Calculated properties

crystal & space group & system & method & remark & result & experiment \\
\hline
chalcopyrite ZnSnP2 & I-42d & V substituting for Sn, 1 in 8 & PBEsol & - & computed occupied-unoccupied gap 0.000 eV & - \\
K2NiF4-type K$_{2}$ZnF$_{4}$ & - & neutral Zn vacancy defect, 35-atom simulation cell, with respect to the elemental phases & r2SCAN & - & defect formation enthalpy ΔH$_{f}$ 8.2 eV & - \\
Ag2Sn & P-62m & - & HSE06 & - & electronic density of states near the Fermi level (within about 0.4 eV) 0.264 states/eV per atom & - \\
SnSi$_{2}$ & P2/m & neutral interstitial H atom, Si-rich environment, 24 atoms per supercell & LDA & doubtful: it includes the strain energy of another functional's geometry & defect formation enthalpy ΔH$_{f}$ 0.8 eV & - \\
Sc$_{7}$Ge$_{2}$Te$_{2}$ (010) surface & Imm2 & 13.7 Å thick & r2SCAN & - & electron work function 3.8 eV & - \\
Zr$_{4}$CuAs & P4/mcc & Pd incorporated on the Cu sublattice, 1 in every 4 substituted & HSE06 & doubtful: it includes the strain energy of another functional's geometry & ΔE$_{sub}$ -1.4 eV & - \\
Sr2Bi3 & Pnna & (001) surface, 6.6 Å film & PBEsol & - & electronic density of states near the Fermi level (within about 0.2 eV) 0.548 states/eV per atom & - \\
K2Te3 & Pnma & - & r2SCAN+D3(BJ) & - & computed widest band gap in the vicinity of the Fermi level 0.862 eV; computed occupied-unoccupied gap 0.862 eV & - \\
TaPt$_{2}$Ni & Pmmn & - & SG4 & - & electronic density of states near the Fermi level (within about 0.2 eV) 0.515 states/eV per atom & - \\
BaZrO$_{3}$ & Imma & - & HSE06 & doubtful & computed widest band gap in the vicinity of the Fermi level 4.712 eV; computed occupied-unoccupied gap 4.712 eV & BaZrO3 (Pm-3m): band gap = 5.02 eV (powder, diffuse reflectance) \\
Li$_{4}$CuNCl$_{2}$ (100) surface & Immm & 7.2 Å thick & HSEsol & - & computed direct band gap 1.698 eV & - \\
Cs4Ag2PBi & Amm2 & neutral Cs interstitial, 32-atom cell, from the pure elements & AM05 & doubtful: it includes the strain energy of another functional's geometry & defect formation enthalpy ΔH$_{f}$ 1.8 eV & - \\
Cs$_{2}$Se & - & slab model of the (010) surface, ~10 Å thick, outermost Cs replaced by Rb & PBEsol & - & CBM depth below vacuum 1.3 eV & - \\
Pb$_{7}$S$_{2}$Te$_{5}$ & P$\bar{1}$ & Sb incorporated on the Pb sublattice (next to 6 Te), 1 in every 14 substituted & r2SCAN & - & lattice parameter a 4.521 Å; b 10.05 Å; cell length c 10.95 Å; mean dopant-site bond length (CN = 6) 3.116 Å; ΔV$_{atom}$/V$_{atom}$ -0.679 % & - \\
Sc$_{2}$SbS (001) surface & Pnma & 13.1 Å thick & r2SCAN & - & surface energy per unit area 1.5 J/m^2 & - \\
Rb$_{5}$H$_{3}$Cl$_{2}$ (100) surface & C2/m & 12.5 Å thick & PBEsol & - & surface energy per unit area 0.3 J/m^2 & - \\